DFT results

We ran DFT-PBE on Ga6P5N (P31m) and found that its density is 4.269 g/cm³, its mean distance to the nearest neighbour is 2.212 Å, its lattice constant a is 6.526 Å, its lattice constant c is 6.194 Å, its mean distance from P to its 4 nearest neighbours is 2.379 Å and its mean distance from N to its 4 nearest neighbours is 2.025 Å.
In the lab, Na2SO4 (Cmcm) shows a density of 2.696 g/cm³ (III (orthorhombic)) and a = 5.627, b = 8.966, c = 6.974 Å (diffraction, on the paper's own axes). When phase III Na2SO4 is calculated with DFT-PBEsol, the density is 2.702 g/cm³, the mean distance to the nearest neighbour is 1.727 Å, the lattice constant a is 5.619 Å, the lattice constant b is 8.941 Å, the lattice constant c is 6.951 Å and the mean distance from S to its 4 nearest neighbours is 1.488 Å.
We ran DFT-PBE on RbAlHf2S6 (P4/mmm) and found that its density is 4.263 g/cm³, its mean distance to the nearest neighbour is 2.516 Å, its lattice constant a is 7.216 Å, its lattice constant c is 4.950 Å and its mean distance from S to its nearest neighbour is 2.379 Å.
In the lab, Nb2O5 (phase not stated) shows a density of 4.7 g/cm³. When Nb2O5 (Pbam) is calculated with DFT-PBE, the density is 3.563 g/cm³, the mean distance to the nearest neighbour is 1.856 Å, the lattice constant a is 5.704 Å, the lattice constant b is 12.14 Å, the lattice constant c is 3.579 Å and the mean distance from Nb to its 5 nearest neighbours is 1.940 Å.
When ordered CdSe0.5S0.25Te0.25 (Pmm2) is calculated with DFT-PBE, the density is 5.259 g/cm³, the mean distance to the nearest neighbour is 2.653 Å, the lattice constant a is 4.412 Å, the lattice constant b is 8.844 Å, the lattice constant c is 6.210 Å and the mean distance from S to its 4 nearest neighbours is 2.594 Å.
When ordered Mg0.125Cd0.125Zn0.75O (Imm2) is calculated with DFT-PBE, the density is 5.057 g/cm³, the mean distance to the nearest neighbour is 1.985 Å, the lattice constant a is 6.666 Å, the lattice constant b is 7.960 Å, the lattice constant c is 8.132 Å and the mean distance from Mg to its 4 nearest neighbours is 1.994 Å.
We ran DFT-PBE on Sc3In2GaN6 (C2/m) and found that its density is 6.097 g/cm³, its mean distance to the nearest neighbour is 2.224 Å, its lattice constant a is 10.21 Å, its lattice constant b is 4.540 Å, its lattice constant c is 6.439 Å and its β of the conventional cell is 109.0 °.
We ran DFT-PBE on 2H-Si0.5Ge0.5 and found that its density is 3.788 g/cm³, its mean distance to the nearest neighbour is 2.425 Å, its lattice constant a is 3.953 Å, its lattice constant c is 6.526 Å, its mean distance from Si to its 4 nearest neighbours is 2.429 Å and its mean distance from Ge to its 4 nearest neighbours is 2.429 Å.